We ran optB88-vdW on the tin cadmium sulfide Sn3CdS4 (Pm-3m) ((001) plane strained biaxially by -2.4%) and found that its density of states N(E) averaged over approximately EF ± 0.2 eV is 0.146 states/eV per atom.

When Al3BN2P2 (P3m1) is calculated with vdW-DF2, the density of states N(E) averaged over approximately EF ± 0.2 eV is 0.035 states/eV per atom.

We ran DFT (r2SCAN) on PbGe7 (P-4m2) and found that its elastic modulus C33 is 102.4 GPa, its elastic modulus C44 is 47.80 GPa, its Poisson's ratio from the Hill-averaged bulk and shear moduli is 0.229, its polycrystalline longitudinal sound velocity is 4.397 km/s, its aggregate shear-wave velocity VS is 2.608 km/s and its elastic Debye temperature θD is 294.5 K.

We ran DFT (r2SCAN) on B5AlN4P2 (R3) and found that its me* is 0.67 m0.

We ran DFT (r2SCAN) on intermetallic Ti12HfIn3 (Imm2) (1.5 GPa) and found that its volume is 18.0 Å3/atom.

When the mercury nitride HgN6 (P2_1/c) is calculated with rev-vdW-DF2, the ⟨dNN⟩ (Hg site, 4-fold coordination) is 2.371 Å.

When Cd3Pb2Se3TeS (Cm) is calculated with hybrid DFT (HSE06), the ⟨dNN⟩ (Pb site, 4-fold coordination) is 3.025 Å.

When Ni3AlZn2Ga (C2/m) (-1.6% biaxial strain in the (010) plane) is calculated with DFT (r2SCAN), the density of states N(E) averaged over approximately EF ± 0.2 eV is 0.470 states/eV per atom, the E_strained − E_unstrained is 6.232 meV per atom and the mean biaxial stress (tension positive) is -4.777 GPa.

We ran HSE06+D3(BJ) on the molybdenum niobium tungsten selenide MoNb2WSe8 (Pmm2) and found that its density of states N(E) averaged over approximately EF ± 0.4 eV is 0.344 states/eV per atom.

When chalcopyrite MgGeAs2 is calculated with LAK, the volume is 25.6 Å3/atom.

When intermetallic Mg3CdHf4Pd6 (Pm) is calculated with rVV10, the volume is 19.4 Å3/atom.

We ran HSE06+D3 on POF (P2_1) (+3.6% strain along the [001] axis, no transverse cell relaxation) and found that its me* is 1.41 m0.

We ran DFT (r2SCAN) on Y2Hf3N4 (P-3m1) and found that its volume is 14.1 Å3/atom.

When trigonal BaSi2 (P-3m1) (-1% uniaxial strain along [1-100]) is calculated with DFT (LDA), the volume is 24.0 Å3/atom. When unstrained BaSi2 (P-3m1) is measured, the volume is 25.20 Å³/atom (diffraction).

When HgZnSeTe (P-4m2) is calculated with DFT (r2SCAN), the E_form is -0.43 eV/atom.

We ran DFT (r2SCAN) on C12H10Cl2ZnN2O4 (P-1) (-1.5% [100] uniaxial strain) and found that its calculated E_gap is 2.53 eV.